First-principles data

Task: estimate the GGA-PBE result for ordered Al0.75In0.25P0.5Sb0.5 in Cm.
Answer: minimum distance between any two atoms 2.361 Å

Task: estimate the DFT-LDA result for Fe2PCl in P4mm (remark: doubtful: it includes the strain energy of another functional's geometry).
Answer: ΔHf -0.16 eV/atom

Task: estimate the GGA-PBE result for the point defect P_Si in beta-SiC (1 in 16).
Answer: a 4.367 Å, avg. dopant–NN distance (4 neighbors) 1.829 Å and per-atom volume change ΔV/V0 -0.830 %

Task: estimate the GGA-PBE result for a (110) slab of AlSb (about 13 Å thick, with P for the outermost Sb).
Answer: EA 4.36 eV

Q: What does r²SCAN give for the (100) face of tetragonal ZrAl3 (6.0 Å film)?
A: The vacuum work function is 4.37 eV.
Measurements on ZrAl3 (phase not stated) find a work function of 3.31 eV (1400 K, approximate).

Task: estimate the GGA-PBEsol result for the point defect Vac_Mo× (next to 3 Mo, 3 S and 3 Se) in Mo4GaSe4S4 in Cm (26-atom cell).
Answer: net spin magnetization integrated over the cell 0.882 μ_B and largest atomic spin magnetic moment 0.167 μ_B

Q: What does PET-OMat-S (machine-learned potential) give for Ta4Nb2CN5 in Pm?
A: The mean atomic volume is 11.7 Å³ per atom.

Q: What does PET-MAD-S 1.6+D3(BJ) (machine-learned potential) give for NaLiTiMoO6 in R3?
A: The mean atomic volume is 10.7 Å³ per atom.

Q: What does DFT-LDA give for a (110) film of NiW (about 9 Å thick)?
A: The vacuum work function is 4.71 eV.

Task: estimate the RPBE result for O substituting for N (next to 2 Al and 4 Ga) in Al2GaN3 in I4/mmm (1 in 15) (remark: doubtful: it includes the strain energy of another functional's geometry).
Answer: substitution energy E_sub -1.04 eV

Q: What does GGA-PBEsol give for the point defect Li_Sn× in Li2AgSn in Fm-3m (32-atom cell)?
A: The DOS within ~0.4 eV of EF is 0.315 states/eV per atom.

Q: What does PBE+D3(BJ) give for the (0001) face of alpha-quartz SiO2 in P3221 (5.5 Å film)?
A: The specific surface energy is 2.40 J/m^2.
As measured, SiO2 (quartz, P3121) has a mean surface energy of 0.78 J/m² (powder).

Q: What does GGA-PBEsol give for the (100) face of θ-Al2Cu in I4/mcm (6.0 Å film) (remark: doubtful)?
A: The DOS within ~0.2 eV of EF is 0.454 states/eV per atom.

Q: What does GGA-PBE give for the point defect Vac_Au× in a sheet of AuInSe2 (36-atom cell)?
A: The z_max − z_min of the atomic positions is 3.768 Å, the average outward relaxation of the first-neighbor shell around the defect is -0.258 Å and the greatest distance moved by any host atom is 0.259 Å.

Q: What does DFT-LDA give for rocksalt MgS?
A: The mean atomic volume is 17.1 Å³ per atom.
Measurements on it find a volume of 17.61 Å³/atom (diffraction).

Task: estimate the HSE result for a sheet of ScAgP2S6 in P-31c (1 layer).
Answer: calculated lowest direct bandgap 3.086 eV